- CdZn$_5$S$_4$Se$_2$ in #156, under +6.75% shear between [0001] and [11$\bar{2}$0]: Stillinger-Weber (force field) energy relative to the unstrained structure 9.542 meV atom⁻¹, shear stress component 2.144 GPa
- ilmenite NaNbO$_3$: DD-RSH-CAM calculated E$_g$^dir 7.308 eV; vs observed: NaNbO3 (Pbcm): smallest direct gap 4.45 eV (295 K, spectroscopic ellipsometry)
- CaCdGe in P4/nmm: r2SCAN-L ΔE$_f$ -0.5 eV atom⁻¹
- Ba$_2$HgIn in #225: PBEsol density of electronic states g(E) within roughly 0.2 eV on either side of the Fermi level 0.735 states/eV per atom, Fermi velocity averaged over the Fermi surface 4.947 10⁵ m/s